Simulation summary

Task: estimate the r²SCAN result for InGa2AlAs3P in Cm.
Answer: average bond length from P to its 4 closest atoms 2.439 Å and average bond length from As to its 4 closest atoms 2.495 Å

Task: estimate the r²SCAN result for S3 Se2 Te1 Zn6 in P-4m2.
Answer: volume 22.0 Å^3/atom

Q: What does HSE give for Sn2 V2 Y1 in I4/mmm (on the lattice of YV2Ge2)?
A: The calculated bandgap is 0.00 eV.

Task: estimate the LAK result for B2 Co1 Ir2 Sc1 in Cccm (remark: doubtful: it includes the strain energy of another functional's geometry).
Answer: formation energy -0.56 eV per atom

Task: estimate the r²SCAN result for RbBeP in P-6m2.
Answer: volume 22.4 Å^3/atom

Task: estimate the BEEF-vdW result for Cd2 S2 Te1 Zn1 in P3m1.
Answer: volume 27.8 Å^3/atom

Task: estimate the r2SCAN+D4 result for Al5 In2 Sb7 in I-4m2 (remark: doubtful: it includes the strain energy of another functional's geometry).
Answer: formation energy -0.22 eV per atom

Q: What does HSE give for Cu1 Hf1 Sn1 in F-43m (on the lattice of HfIrSn)?
A: The calculated bandgap is 0.00 eV.

Task: estimate the HISS result for NiC2N2SeS in Cm.
Answer: calculated bandgap 3.01 eV

Q: What does OFR2 give for Ti2InN in R3m?
A: The average DOS within approximately ±0.2 eV of the Fermi level is 0.560 states/eV per atom, the average Fermi velocity is 2.766 10⁵ m/s and the energy relative to the P63/mmc phase is 24.59 meV/atom.

Q: What does GGA-PBEsol give for Si7 Sn1 in P-4m2 (+1.2% biaxial strain in the (001) plane)?
A: The softest optical mode frequency at q = 0 (negative if unstable) is 72.72 cm^-1, the κl,avg (300 K) is 36.49 W/mK, the lattice thermal conductivity perpendicular to the c axis at 300 K is 43.92 W/mK, the c-axis phonon thermal conductivity κph at T = 300 K is 21.64 W/mK and the orientation-averaged phonon thermal conductivity at 300 K for isotopically pure material is 39.18 W/mK.

Q: What does DFT-LDA give for Au2 In2 Se3 Te1 in C2?
A: The calculated bandgap is 0.50 eV.

Q: What does HSE give for ZrS2 in Fd-3m?
A: The calculated bandgap is 1.25 eV.
Experimentally, ZrS2 (phase not stated) has a band gap of 1.68 eV (single crystal, 298 K, indirect, E perpendicular to c, optical transmission).

Task: estimate the PET-OMAD-S (machine-learned potential) result for Hf3BC3 in P4/mmm.
Answer: volume 11.6 Å^3/atom

Task: estimate the r²SCAN result for Al2 Cu1 Ga1 La1 in I4mm (-3% biaxial strain in the (001) plane).
Answer: lattice strain Δd/d0 of the (001) planes 3.230 %

Q: What does SCAN give for Cu3Au-type Au3Li?
A: The volume is 15.7 Å^3/atom.
As measured, it has a volume of 15.68 Å³/atom (diffraction).

Q: What does optB88-vdW give for As2 Ba3 Bi1 in P-62m?
A: The volume is 39.3 Å^3/atom.

Task: estimate the HSE06+BSE result for Mg1 S2 Zn1 in R3m.
Answer: n_BSE(589 nm) 2.402

Task: estimate the OFR2 result for Al8 Co1 Ti2 in P4/mmm (on the lattice of Zr2CoAl8).
Answer: average DOS within approximately ±0.4 eV of the Fermi level 0.487 states/eV per atom

Task: estimate the r²SCAN result for B8 magnesium oxide.
Answer: unit cell dimension a 2.918 Å, unit cell dimension c 5.166 Å, crystal density 3.514 g/cm^3, average nearest-neighbour interatomic distance 2.123 Å and average bond length from Mg to its 6 closest atoms 2.123 Å
As measured, MgO (Fm-3m) has a density of 3.58 g/cm³ (Irtran 5).

Task: estimate the mBJ result for Cs4ZnAs2 in R-3m.
Answer: average electron effective mass 0.38 m0

Q: What does DFT-LDA give for L10 VPt (+4.5% biaxial strain in the (100) plane, other dimensions held)?
A: The softest optical mode frequency at q = 0 (negative if unstable) is 127.8 cm^-1.

Q: What does TM give for As1 Bi2 S1 Se1 in C2/m?
A: The formation energy is -0.30 eV per atom.

Task: estimate the r²SCAN result for Hg1 Mg2 Te5 Zn2 in R3m (at 2 GPa).
Answer: volume 30.6 Å^3/atom